Simulation summary

derived from HSE06, and from the study of doping limits (r2SCAN+rVV10, against HSE06's band edges) gives tetragonal Cd$_2$GeP$_4$Si [No. 82] a span between the two doping limits of 1.77 eV.
r²SCAN gives tetragonal Ga$_2$S$_2$Te [No. 109] a density of 4.22 g/cm³, an energy above competing phases of -22 meV/atom and a cohesive energy of 3.47 eV/atom.
r2SCAN+rVV10 gives tetragonal barium copper sulfide fluoride [No. 129] a magnetic moment of 0.00 μB/atom.
PBEsol-1/2 predicts that chalcopyrite magnesium germanium diarsenide has an excess of the least direct gap over the band gap in PBEsol-1/2 of 0.00 eV.
r²SCAN gives cubic BSnTi$_3$ [No. 221] a formation energy of -0.53 eV/atom.
As measured, Ta5Si3 (I4/mcm) has a volume of 15.76 Å³/atom (diffraction). r²SCAN gives α-pentatantalum trisilicide a volume of 15.8 Å³/atom.
r²SCAN predicts that the orthorhombic AlSiY(130) surface [No. 63] has an adsorption energy of whole H2 in r2SCAN of -0.22 eV.
RPBE predicts that the cubic Co$_2$InTi(110) surface [No. 225] has an adsorption energy of H by RPBE of -0.72 eV, an adsorption energy of OH by RPBE of -0.799 eV and an adsorption energy of H less that of OH by RPBE of 0.08 eV.